First-principles data

Compound & Space group & Functional & Theoretical E$_{gap}$ [eV] & expt. \\
\hline
rhombohedral Ba$_3$Ta$_2$O$_8$ & R$\bar{3}$m & DD-r2SCANH with spin-orbit coupling & 7.5 & - \\
Cd4Al6O12Te & I-43m & an optimally tuned hybrid with spin-orbit coupling & 5.1 & - \\
monazite-type calcium sulfate & P2$_1$/c & HSE06 & 8.3 & - \\
orthorhombic zinc silicon nitride & - & HSE06 & 4.8 & - \\
cubic Mg$_3$ZnTe$_4$ & P$\bar{4}$3m & HSE06 & 2.8 & - \\
hexagonal Ti$_2$Se & P6$_3$/mmc & r2SCAN & 0.0 & - \\
Tl2ZrO3 & Pnma & r2SCAN & 1.8 & - \\
Mn4Fe3Al & Immm & r2SCAN & 0.0 & - \\
cubic AuIn$_2$ & Fm$\bar{3}$m & r2SCAN & 0.0 & band gap 0 eV (a metal, no gap) \\
zincblende zinc selenide & - & HSE06 & 2.5 & band gap 2.7 eV (zincblende, 298 K) \\
tetragonal Ga$_4$GeSb$_2$Se & I$\bar{4}$2m & HSE06 & 0.7 & - \\
hexagonal indium phosphate (InPO$_4$) & P6$_2$22 & G0W0 with spin-orbit coupling & 6.7 & InPO4 (orthorhombic, Cmcm): band gap 4.5 eV \\